| crystal | space group | theory | remark | result | expt. |
|---|---|---|---|---|---|
| tetragonal C₂NiRa | P4/nmm, No. 129 | DFT-HSE06 | - | theoretical direct band gap 0.97 eV | - |
| tetragonal O₂PtZn | P4₂/mmc, No. 131 | DFT-HSE06 | - | theoretical direct band gap 2.31 eV; theoretical SOC-corrected band gap 1.77 eV | - |
| cubic CsO₃Ta | Fd3̄m, No. 227 | DFT-HSE06 | - | theoretical direct band gap 4.59 eV | - |
| tetragonal SrTiO3 | I4/mcm | DFT-HSE06 | - | theoretical direct band gap 3.39 eV | band gap = 3.2 eV (single crystal, 4.2 K, spectroscopic ellipsometry) |
| orthorhombic F₂ORu | Cmmm, No. 65 | DFT-HSE06 | - | theoretical direct band gap 2.35 eV | - |
| rhombohedral Ga₂O₅Zn₂ | R3m, No. 160 | DFT-HSE06 | - | theoretical direct band gap 2.98 eV | - |
| beta-N₄Si₃ | P6₃/m, No. 176 | DFT-HSE06 | - | theoretical direct band gap 6.03 eV; mass density 3.21 g cm⁻³; energy relative to competing phases -511 meV atom⁻¹ | density = 3.2 g/cm³ (ceramic, hot-pressed, >95% N4Si3); N4Si3 (cubic spinel, Fd-3m): band gap = 4.8 eV (powder, soft X-ray absorption and emission spectroscopy) |
| CdZn2Sn3N6 | Pc | DFT-HSE06 | - | theoretical direct band gap 1.15 eV; theoretical SOC-corrected band gap 1.15 eV | - |
| triclinic O₄₈Ti₁₉Zn₁₀ | P1, No. 1 | DFT-HSE06 | - | theoretical direct band gap 4.58 eV; mass density 4.40 g cm⁻³; energy relative to competing phases 27 meV atom⁻¹ | - |
| orthorhombic F₃K₂MnO₄S | Pbcn, No. 60 | r2SCAN+U | - | theoretical direct band gap 2.02 eV | - |
| monoclinic AuO₆SbTe | C2, No. 5 | DFT-HSE06 | - | theoretical direct band gap 2.09 eV | - |
| trigonal Ba₃MgO₆Zn₂ | P3₁12, No. 151 | DFT-HSE06 | - | theoretical direct band gap 4.29 eV | - |
| monoclinic AlBe₂Gd₃O₈ | P2₁/c, No. 14 | DFT-HSE06 | - | theoretical direct band gap 6.06 eV | - |
| orthorhombic Cd₂O₄Sn | - | DFT-HSE06 | - | theoretical direct band gap 2.09 eV; theoretical SOC-corrected band gap 2.05 eV | - |
| orthorhombic Li₂O₃Zr | Fddd, No. 70 | DFT-HSE06 | - | theoretical direct band gap 5.84 eV; theoretical SOC-corrected band gap 5.84 eV | Li2O3Zr (C2/c): smallest direct gap = 5.5 eV (powder, UV-vis diffuse reflectance) |
| monoclinic F₄InTl | C2/c, No. 15 | DFT-HSE06 | - | theoretical direct band gap 4.00 eV; theoretical SOC-corrected band gap 3.95 eV | - |
| orthorhombic Ge₁₁O₃₂Si₅ | Cmmm, No. 65 | DFT-HSE06 | - | theoretical direct band gap 4.64 eV | - |
| monoclinic Ag₄Be₃Ge₃Li₂S₁₂ | Pc, No. 7 | DFT-HSE06 | - | theoretical direct band gap 3.14 eV; theoretical SOC-corrected band gap 3.13 eV; mass density 3.81 g cm⁻³; energy relative to competing phases 4 meV atom⁻¹ | - |
| RbScCr2O8 | Pnma | DFT-HSE06 | - | theoretical direct band gap 4.06 eV | - |
| monoclinic Cu₂O₁₁Pa₄ | C2/c, No. 15 | DFT-HSE06 | - | theoretical direct band gap 3.49 eV; theoretical SOC-corrected band gap 3.32 eV; mass density 7.58 g cm⁻³; energy relative to competing phases 26 meV atom⁻¹ | - |
| orthorhombic GdH₄K | Pnma, No. 62 | DFT-HSE06 | - | theoretical direct band gap 4.16 eV | - |
| orthorhombic AlMgSbTe | Pmn2₁, No. 31 | HSEsol | - | theoretical direct band gap 2.24 eV; theoretical SOC-corrected band gap 2.05 eV; mass density 4.05 g cm⁻³; energy relative to competing phases 47 meV atom⁻¹ | - |
| tetragonal AlNaTe₄Zn₂ | I4̄, No. 82 | DFT-HSE06 | - | theoretical direct band gap 2.01 eV; theoretical SOC-corrected band gap 1.73 eV | - |
| Cd4Al6Te13 | I-43m | HSE06+D3 | - | theoretical direct band gap 1.40 eV; theoretical SOC-corrected band gap 1.36 eV; mass density 4.55 g cm⁻³; energy relative to competing phases 219 meV atom⁻¹ | - |
| orthorhombic Cu₂NiS₄Si | Fmm2, No. 42 | DFT-HSE06 | - | theoretical direct band gap 1.53 eV; mass density 3.96 g cm⁻³; energy relative to competing phases 7 meV atom⁻¹ | - |
| orthorhombic DyK₅O₄ | Pmmn, No. 59 | DFT-HSE06 | 4f levels left out | theoretical direct band gap 3.46 eV; theoretical SOC-corrected band gap 3.43 eV | - |
| ZnInAl4As5Te | Pc | DFT-HSE06 | - | theoretical direct band gap 2.10 eV | - |
| Rb2Mg3Mo6O16 | P-3m1 | DFT-HSE06 | - | theoretical direct band gap 1.69 eV | - |
| monoclinic FO₂V | Cc, No. 9 | DFT-HSE06 | - | theoretical direct band gap 3.50 eV | - |
| Tb2Se3 | Fddd | r2SCAN+rVV10 | 4f levels left out | theoretical direct band gap 1.64 eV | - |
| triclinic MoO₆W | P1̄, No. 2 | DFT-HSE06 | - | theoretical direct band gap 3.03 eV | - |
| hexagonal AgLa₃S₇Sn | P6₃, No. 173 | DFT-HSE06 | - | theoretical direct band gap 3.06 eV | - |